Ni2Si (Pnma): theory against experiment

Volume: calculated: MS2 10.6 Å³/atom; HSE 10.67 Å³/atom; vdW-DF-cx 10.73 Å³/atom; r2SCANh 10.58 Å³/atom; r2SCAN0 10.44 Å³/atom; GGA-PBEsol 10.62 Å³/atom; optB86b-vdW 10.88 Å³/atom; optB88-vdW 11.12 Å³/atom; PET-OMat (a learned potential that was trained on PBE), at its own relaxed structure and not DFT's 10.95 Å³/atom; GGA-PBE 11.04 Å³/atom; LDA 10.32 Å³/atom; SevenNet-0 (machine-learned potential) 10.94 Å³/atom; PET-MAD-S 1.6 (machine-learned potential) 10.6 Å³/atom; r²SCAN 10.65 Å³/atom | lab: 10.92 Å³/atom (diffraction); 10.87 Å³/atom (diffraction)